First-principles data

MgZn4O5 (I-4m2) / GGA-PBEsol / mean atomic volume 11.8 Å^3/atom
WC-type CrC (P-6m2), -3% isotropic strain within the (0001) plane / PW91 / mean atomic volume 7.9 Å^3/atom
Fe (Fm-3m) / GGA-PBE (remark: doubtful) / mean atomic volume 10.2 Å^3/atom [measured: volume = 11.58 Å³/atom (diffraction)]
SnSi3 (C2) / r²SCAN / mean atomic volume 21.3 Å^3/atom
IrRhPt6 (P-6m2) / SevenNet-0 (machine-learned potential) / mean atomic volume 15.4 Å^3/atom
MgZn5O6 (Cm), under uniaxial strain of -1% in the [100] direction / GGA-PBEsol / mean atomic volume 11.8 Å^3/atom
TaNb2CN2 (P-6m2) / MACE-MPA-0 (machine-learned potential) / mean atomic volume 11.1 Å^3/atom
SnSiO4 (C2), under uniaxial strain of +1.6% in the [010] direction / GGA-PBEsol / mean atomic volume 18.2 Å^3/atom
PbGeO4 (Cmmm) / SCAN / mean atomic volume 11.6 Å^3/atom
hexagonal La2O3 (P-3m1), under uniaxial strain of -1% in the [1-100] direction / GGA-PBE / mean atomic volume 16.6 Å^3/atom [measured: unstrained La2O3 (Ia-3): volume = 18.62 Å³/atom (diffraction)]
Mg3In3Si2 (Pm), -2.4% isotropic strain within the (001) plane / GGA-PBE / mean atomic volume 22.5 Å^3/atom
PdAg2Cu3Sn2 (Pm), under uniaxial strain of -2.4% in the [100] direction / GGA-PBE / mean atomic volume 16.4 Å^3/atom
GaAl2N3 (Cm), Cm atomic arrangement with 39% mixed pairs / GGA-PBE / mean atomic volume 11.0 Å^3/atom
TiSn3S4Te4 (C2/m) / MACE-MPA-0 (machine-learned potential) / mean atomic volume 28.5 Å^3/atom
BaSrSnZrO6 (F-43m) / GGA-PBEsol / mean atomic volume 14.1 Å^3/atom
IrCo (R-3m), -1.6% isotropic strain within the (11-20) plane / GGA-PBEsol / mean atomic volume 12.2 Å^3/atom
AgCu2Al3O6 (C2/m), -1% biaxial strain in the (001) plane / PET-OMAD-S (machine-learned potential) / mean atomic volume 10.2 Å^3/atom
CdHgI4 (P-4m2) / PBE+D3 / mean atomic volume 42.0 Å^3/atom
Co3Pd (P-6m2) / GGA-PBE / mean atomic volume 12.2 Å^3/atom
Sn2Ge2SSe3 (Pm) / rev-vdW-DF2 / mean atomic volume 24.8 Å^3/atom
KRbCd2O3 (R-3m), P = 3 GPa / LDA / mean atomic volume 21.0 Å^3/atom
WN (P63/mmc), -3% isotropic strain within the (0001) plane / r²SCAN / mean atomic volume 9.7 Å^3/atom [measured: unstrained WN (P-6m2): volume = 10.23 Å³/atom (diffraction)]
BiNbTe4 (P21/m), at 2 GPa / PBE+D3(BJ) / mean atomic volume 27.1 Å^3/atom
Rb2KAsF6 (Fm-3m) / MACE-MPA-0 (machine-learned potential) / mean atomic volume 20.0 Å^3/atom